Within rev-vdW-DF2, a sheet of MnP2GeSe6 (C2) (2 layers) is found to have an average distance from each atom to its closest neighbor of 2.335 Å, a thickness excluding van der Waals radii of 10.17 Å and an average interlayer spacing of 6.718 Å. A 2D sheet of ordered Hf<sub>0.5</sub>Zr<sub>0.5</sub>STe<sub>0.5</sub>Se<sub>0.5</sub> was studied in HSE06, where its CBM depth below vacuum equals 5.04 eV. A neutral tellurium monovacancy (V<sub>Te</sub>) (next to 3 Bi and 3 Sb) in triclinic BiSbTe<sub>3</sub> (P-1) (30-atom supercell, elemental reference states) was studied in PET-OMat-S+D3(BJ) (machine-learned potential), where its E<sub>form</sub> equals 1.88 eV. Within PBEsol, GeSb2Se2Te2 (R-3m) is found to have an electronic DOS in a window of about ±0.4 eV centered on the Fermi energy of 0.297 states/eV per atom. Within PBE+D3(BJ), Sn2SSe3 (P-1) is found to have an a of 3.795 Å, a lattice parameter b of 6.562 Å and a unit-cell edge length c of 12.50 Å. monoclinic In<sub>2</sub>O<sub>3</sub> (C2/m) was studied in SevenNet-0 (machine-learned potential), where its atomic volume equals 13.8 Å^3/atom. As measured, In2O3 (R-3c) has a volume of 12.61 Å³/atom (diffraction). The (001) face of tetragonal ZnSnSb<sub>2</sub> (P-4m2) (9.4 Å thick) was studied in PBEsol, where its average distance from each atom to its closest neighbor equals 2.846 Å, its height difference between the highest and lowest nuclei in the film equals 8.418 Å and its shortest interatomic distance equals 2.813 Å. Within MACE-MPA-0 (machine-learned potential), the neutral sulfur self-interstitial (S<sub>i</sub>) in monoclinic ordered GaSe<sub>0.625</sub>S<sub>0.375</sub> (Cm) (32-atom supercell, elemental reference states) (remark: doubtful: it includes the strain energy of another functional's geometry) is found to have an E<sub>form</sub> of 1.24 eV. Within PBEsol, a tantalum atom occupying a thorium lattice site (Ta<sub>Th</sub>) in tetragonal ThCr<sub>2</sub>Si<sub>2</sub> (I4/mmm) (1 of 5 replaced) is found to have an energy of substitution of 2.55 eV. Within r2SCAN, a gold atom occupying a magnesium lattice site (Au<sub>Mg</sub>) in spinel MgRh<sub>2</sub>O<sub>4</sub> (Fd-3m) (1 of 8 replaced) is found to have a maximum local spin moment of 0.098 μ_B. A 2D sheet of hexagonal VPBr (P6<sub>3</sub>mc) (2-layer slab) was studied in PBE+D3(BJ), where its electronic DOS in a window of about ±0.2 eV centered on the Fermi energy equals 0.862 states/eV per atom, its DOS spin polarization near E<sub>F</sub> equals -24.79 % and its maximum local spin moment equals 0.346 μ_B. A sheet of BaSnF4 (P4/nmm) (2 layers) was studied in optB86b-vdW, where its CBM depth below vacuum equals 2.32 eV. monoclinic CoPd<sub>3</sub>Ni<sub>2</sub> (C2/m) was studied in LDA, where its magnetic moment per atom equals 0.72 μ_B/atom. Within PBE, Mg2CdZnO4 (P4mm) (remark: doubtful: it includes the strain energy of another functional's geometry) is found to have a formation energy of -1.91 eV per atom. Within HSEsol, the (110) face of chalcopyrite CuGaSe<sub>2</sub> (8.0 Å thick) is found to have a computed minimum direct band gap of 1.961 eV. In the lab, bulk CuGaSe2 (chalcopyrite, I-42d) shows a band gap of 1.67 eV (direct). Within r2SCAN, the (110) surface of NbAs2 (I4/mmm) (12.0 Å film) is found to have an electronic DOS in a window of about ±0.2 eV centered on the Fermi energy of 0.448 states/eV per atom.